Simulation summary

crystal, space group, case, lab value, theory, volume per atom [A^3/atom]
Bi2Se3, Fd-3m, -, Bi2Se3 (R-3m): volume 28.38 Å³/atom (diffraction), r2SCAN+D4, 38
LiFeSe2, P3m1, -, -, r2SCANh, 23
LaYNiS₅, P4/nmm, -, -, r2SCAN+rVV10, 20
Ba2GdRuO5N, I4mm, -, -, r²SCAN, 15
Hf₃WN₆, P1̄, spin-unpolarized, -, r²SCAN, 12
Sr₃RuIO₉, R3̄, -, -, r²SCAN, 14
Ag₃SnF₈, C222, -, -, r²SCAN, 18
Fe2HfO5, P-1, -, -, r2SCAN+U, 12
NiFeInO₄, Pc, -, -, r2SCAN+U, 12
Ba2SmMgN3, P4/mmm, -, -, r²SCAN, 21
Y3BiO6, R-3, -, -, r2SCAN+rVV10, 15
B1 AlN, -, -, AlN (P63mc): volume 10.43 Å³/atom (diffraction), PBEsol, 8
Sr2ON2, I41/amd, -, -, HSE06, 16
Ni₃IrO₅, Pmn2₁, -, -, r2SCAN+U, 10
MgTiNb₂, Fm3̄m, -, -, r²SCAN, 18
Lu₂Sc₇N₉, R3̄, -, -, HSE06, 12